| Compound | Symmetry | Method | Cell volume per atom [Å³/atom] | observed |
|---|---|---|---|---|
| BiMnVO5 | P-1 | r²SCAN+U | 14.1 | - |
| tetragonal AgCuI₂ | #122 | r²SCAN+rVV10 | 30.4 | - |
| orthorhombic Na₃BeAlSi₂O₈ | #18 | r2SCAN | 11.9 | - |
| rhombohedral CaZrO₃ | #161 | r²SCAN0 | 13.1 | CaZrO3 (Pm-3m): volume = 12.99 Å³/atom (diffraction) |
| orthorhombic PtCrO₄ | #65 | r²SCAN+U | 10.3 | - |
| trigonal BaSn₂Cl₆ | #162 | r²SCAN+rVV10 | 33.1 | - |
| monoclinic BaMo₂TeO₉ | - | r2SCAN | 14.2 | volume = 14.02 Å³/atom (293 K, diffraction) |
| tetragonal Si₂BP | #122 | r²SCANh | 15.1 | - |
| rhombohedral Sb₂Te₃ | #166 | r²SCAN+D4 | 33.1 | volume = 31.97 Å³/atom (302 K, diffraction) |
| monoclinic Fe₅Ga | #12 | r2SCAN | 12.0 | - |
| cubic ZrRhSb | #216 | r²SCANh | 20.6 | - |
| orthorhombic Sr₂SnS₅ | #18 | HSE06 | 23.8 | - |